First-principles data

Formula & Symmetry & System & Method & Remark & Result & experiment \\
\hline
WC-type MoN(11-20) slab & - & d$_{slab}$ = 7.1 Å & MACE-MPA-0 (machine-learned potential) & - & surface energy per unit area 2.08 J/m^2 & - \\
ordered ZnS0.25Se0.25Te0.5 & P-42m, No. 111 & neutral vacant Se site (VSe), 32 atoms per supercell, pure elements as reference & MACE-MPA-0 (machine-learned potential) & - & E$_f$ 3.09 eV & - \\
α-PbF$_2$(001) slab & Pnma & d$_{slab}$ = 7.6 Å & DFT-r2SCAN & - & mean nearest-neighbour distance 2.354 Å; height difference between the highest and lowest nuclei in the film 5.864 Å; closest atom–atom distance 2.267 Å & - \\
Ge2BiSb3Te8 & Cm & sheet, 1 layer & rev-vdW-DF2 & doubtful & IP 4.73 eV & - \\
L21 AlFe$_2$Nb(110) slab & - & d$_{slab}$ = 10.5 Å & DFT-PBE & doubtful & mean nearest-neighbour distance 2.502 Å; height difference between the highest and lowest nuclei in the film 8.568 Å; closest atom–atom distance 2.423 Å & - \\
orthorhombic WP$_2$ & - & - & DFT-PBE & - & a-axis lattice constant 3.188 Å; lattice parameter b 11.22 Å; unit-cell edge length c 5.009 Å; density 9.112 g/cc; mean nearest-neighbour distance 2.282 Å; closest atom–atom distance 2.175 Å & a = 3.165, b = 11.16, c = 4.973 Å (diffraction, on the paper's own axes), density 9.17 g/cm³ (MoP2 type) \\
3C-GeC & - & $\mathrm{P_{C}}$, P doping level: 25% & DFT-PBEsol & doubtful & total spin magnetic moment of the cell 0.216 Bohr magnetons; maximum atom-resolved spin moment 0.011 Bohr magnetons & - \\
Ti$_2$SiTe$_6$ & C2/m & - & PET-OMat-S (machine-learned potential) & - & isotropic shear modulus μ (Hill approximation) 11.36 GPa; E$_{VRH}$ 28.50 GPa & - \\